orthorhombic CrPt2 (Immm)
functional: PBEsol
remark: not the ground state; doubtful
B_0: 294 GPa

monoclinic NiB2O4 (C2/c), spins up-up-down-down
functional: HSE06
largest single-site spin moment (m_max): 1.738 μB
ΔE with respect to the FM-start solution: -0.237 meV per Ni atom

orthorhombic MgNi2O5 (Cmcm), no spin
functional: GAM
remark: doubtful: it includes the strain energy of another functional's geometry
energy with respect to the ferromagnetically initialized state: 149.9 meV per Ni atom

double perovskite Ba2ZnMoO6
functional: mBJ
theoretical E_g: 3.09 eV

orthorhombic CsAgSe (Cmcm)
functional: r2SCAN
volume per atom: 40.3 Å³/atom

monoclinic Mg3SnSi2O8 (C2/m), -1% biaxial strain in the (100) plane
functional: HSE06
volume per atom: 12.0 Å³/atom

orthorhombic Ag2GeS2Te (Imm2)
functional: PBE0-1/3
theoretical E_g: 2.24 eV

cubic Cu3AsSe4 (P-43m), -3% uniaxial strain along [001]
functional: HSEsol
theoretical E_g: 0.00 eV
measured: unstrained Cu3AsSe4 (I-42m): band gap = 0.88 eV (298 K)

rhombohedral Na4CdAs2 (R-3m)
functional: PET-OMAD-S+D3(BJ) (machine-learned potential)
formation energy from the elements: -0.32 eV per atom

UGe2 (Cmmm)
functional: PBEsol
net spin moment: 0.53 μ_B/atom
measured: saturation moment per atom = 0.467 μB (low temperature)

AuIn2 (Fm-3m)
functional: HSE06
near-Fermi-level density of states (DOS, window half-width ≈ 0.2 eV): 0.304 states/eV per atom
average v_F: 13.86 10⁵ m/s

Ba4Ta2O9 (P63/m)
functional: HSE06
theoretical E_g: 5.34 eV

tetragonal Zr2Si (I4/mcm)
functional: SevenNet-l3i5 (machine-learned potential)
volume per atom: 19.5 Å³/atom
measured: volume = 19.29 Å³/atom (diffraction)

Co2NiGeSi2 (P4/mmm)
functional: PBEsol
near-Fermi-level density of states (DOS, window half-width ≈ 0.2 eV): 0.597 states/eV per atom
electron spin polarization in an energy window around E_F: -28.01 %
largest single-site spin moment (m_max): 0.391 μB

tetragonal Y2Li2In (P4/mbm)
functional: PET-OMat-S (machine-learned potential)
C11: 43.24 GPa
C12: 50.61 GPa
C13: 26.43 GPa
C33: 57.93 GPa
C44: 20.05 GPa

rhombohedral W2Co3Cu (R-3m), on the lattice of Nb2Co3Cu
functional: PBEsol+DMFT
maximum PM-phase persistent d-shell moment: 0.428 μB
max. d-shell μ_inst: 1.536 μB
quasiparticle mass enhancement: 1.469